CoMoNb2 in P4/mmm, no. 123
functional: LDA
density of states within about 0.2 eV of the Fermi level: 0.949 states/eV per atom
mean Fermi velocity: 2.930 10⁵ m/s
largest spin moment on one atom: 0.000 μB

Mg2O4Pb in C2/m, no. 12
functional: PBEsol
lowest optical phonon at the zone centre (negative if imaginary): 94.30 cm⁻¹
mean electronic relative permittivity: 4.696
onset of strong absorption (10 per μm): 2.573 eV
reflectance at 589 nm: 18.04 %
refractive index at 589 nm: 2.436
extinction coefficient at 589 nm: 0.290

WCoGe in Pnma, on the lattice of TiCoGe
functional: r²SCAN
mean distance to the nearest neighbour: 2.412 Å
mean distance from the W site to its 8 nearest neighbours: 2.722 Å

GaHf4Se8 in F-43m, no. 216, on the lattice of Hf4GaS8
functional: AM05
density of states within about 0.4 eV of the Fermi level: 0.367 states/eV per atom

CoNiAgCu in Pmm2, -0.5% uniaxial strain along [001]
functional: EAM (force field)
volume: 13 Å³ per atom

HfN5Ti4 in Immm, no. 71, +1% uniaxial strain along [010]
functional: GFN1-xTB (tight binding)
energy relative to the unstrained cell: 1.171 meV/atom
uniaxial stress, positive in tension: 2.955 GPa

InK2O4Sc in P-6m2, no. 187
functional: HSE06+BSE
refractive index at 589 nm with excitons: 1.975

GaPbPt4Y2 in P-3m1, no. 164
functional: PBEsol
volume: 19 Å³ per atom

CoCu3 in Cmmm
functional: LDA
density of states within about 0.2 eV of the Fermi level: 0.644 states/eV per atom
mean Fermi velocity: 3.602 10⁵ m/s
spin polarisation near the Fermi level: -39.27 %
shear modulus (Hill average): 79.00 GPa
Young's modulus (Hill average): 210.2 GPa
largest spin moment on one atom: 1.216 μB

InGeP in P3m1, -1.5% biaxial strain in the (0001) plane
functional: SG4
energy relative to the unstrained cell: 5.152 meV/atom
mean in-plane stress, positive in tension: -2.217 GPa

O2S in Aea2, no. 41, +1.6% uniaxial strain along [100]
functional: r2SCAN+D3(BJ)
median energy of the optical transitions: 9.460 eV
energy relative to the unstrained cell: 0.056 meV/atom
uniaxial stress, positive in tension: 0.262 GPa

FeLaO3 in Imma, no. 74
functional: HSE12
volume: 12 Å³ per atom
expt.: FeLaO3 (Pnma): volume 12.10 Å³/atom (50 K, diffraction)

zircon-type LuO4V in I4_1/amd, no. 141, +1% uniaxial strain along [110]
functional: HSE06
calculated smallest direct gap: 4.446 eV
expt.: unstrained LuO4V (I41/amd): band gap 3.87 eV (luminescence excitation spectra)

AlAu9Sn2 in P4/mmm, no. 123
functional: r²SCAN
density of states within about 0.4 eV of the Fermi level: 0.321 states/eV per atom

CrS in P6_3/mmc, no. 194
functional: vdW-DF2
remark: not the ground state; doubtful
mean Fermi velocity: 3.241 10⁵ m/s

CIN in Pmmn, no. 59
functional: r2SCAN+D3(BJ)
volume: 26 Å³ per atom